{"compound": "wurtzite copper(I) iodide", "expt.": "CuI (zincblende, F-43m): longitudinal speed of sound = 2.797 km/s (single crystal, 300 K, Hill average of single-crystal constants, ultrasonic pulse), Debye temperature = 181 K", "method": "PBE+D4", "elastic constant C33 [GPa]": 83.15, "elastic constant C44 [GPa]": 12.40, "Poisson's ratio (Hill)": 0.351, "polycrystalline P-wave velocity [km/s]": 3.337, "isotropic aggregate VS [km/s]": 1.601, "θD from elastic constants [K]": 177.3}
{"compound": "bcc indium", "expt.": "In (face-centred tetragonal, I4/mmm): density = 7.31 g/cm³ (293 K)", "method": "r²SCAN", "density [g/cm3]": 7.125, "avg. NN distance rNN [angstrom]": 3.264, "a-axis lattice constant [angstrom]": 3.768, "average distance from the In site to its 8 nearest neighbors [angstrom]": 3.264}
{"compound": "wurtzite MgO", "space_group": "P63mc", "expt.": "MgO (Fm-3m): volume = 9.34 Å³/atom (300 K, diffraction)", "method": "rVV10", "atomic volume [Å³ per atom]": 12.1}
{"compound": "Y2GeSiO7", "space_group": "Cm", "system": "-1.5% biaxial strain in the (010) plane", "method": "GGA-PBE", "conduction-band effective mass [m0]": 0.49}
{"compound": "PdIr intermetallic", "space_group": "R-3m", "system": "(0001) biaxial strain, ε = +1.2%", "method": "GGA-PBE", "remark": "doubtful: the average over energy may be far from the value at the Fermi level itself, and can even change the other way", "DOS within ~0.2 eV of EF [states/eV per atom]": 1.269}
{"compound": "HfZrWC (hafnium zirconium tungsten carbide)", "space_group": "P-6m2", "system": "using the HfTiWC cell parameters", "method": "r²SCAN", "DOS within ~0.2 eV of EF [states/eV per atom]": 0.751}
{"compound": "ordered Sn0.75Si0.25C", "space_group": "P-43m", "method": "optB86b-vdW", "formation enthalpy [eV atom⁻¹]": 0.53}
{"compound": "TiMo3N4 (titanium molybdenum nitride)", "space_group": "P-6m2", "method": "MS2", "atomic volume [Å³ per atom]": 9.9}
{"compound": "InScO3 (indium scandium oxide)", "space_group": "P63/mmc", "system": "(0001) biaxial strain, ε = +0.75%", "method": "GGA-PBEsol", "strain perpendicular to the (0001) plane [%]": -0.564}
{"compound": "TiHf2S3Se3", "space_group": "Cm", "system": "(001) biaxial strain, ε∥ = +1.5%, ε⊥ = 0", "method": "PET-MAD-S 1.6+D3(BJ) (machine-learned potential)", "elastic strain energy [meV/atom]": 4.600, "mean in-plane normal stress in the tension-positive convention [GPa]": 2.163}
{"compound": "ordered Zr0.5Ti0.5N", "space_group": "R-3m", "system": "(0001) biaxial strain, ε = -2.4%", "method": "GGA-PBE", "atomic volume [Å³ per atom]": 10.6}
{"compound": "ordered Si0.5Ge0.5", "space_group": "Pmma", "expt.": "Si0.5Ge0.5 (alloy, amorphous): optical gap = 1.45 eV (film, hydrogenated a-Si,Ge:H, about 50 at.% Ge, glow discharge, Tauc plot)", "method": "HSE06", "calculated bandgap energy [eV]": 0.94}
{"compound": "Co3PdNi3", "space_group": "R3", "method": "EAM (force field)", "K0 [GPa]": 171}
{"compound": "TaMoSe4 (tantalum molybdenum selenide)", "space_group": "P-6m2", "method": "r²SCAN+rVV10", "remark": "doubtful: it includes the strain energy of another functional's geometry", "formation enthalpy [eV atom⁻¹]": -0.82}
{"compound": "Cu3PS4", "space_group": "Pmn21", "method": "GGA-PBEsol", "calculated bandgap energy [eV]": 1.10}
{"compound": "GaAlSb2", "space_group": "P3m1", "system": "-1.5% biaxial strain in the (10-10) plane, other dimensions held", "method": "GGA-PBEsol", "avg. NN distance rNN [angstrom]": 2.623, "shortest center-to-vertex distance in the Ga coordination polyhedron [angstrom]": 2.611, "maximum distance from Ga to its first-shell neighbors [angstrom]": 2.636}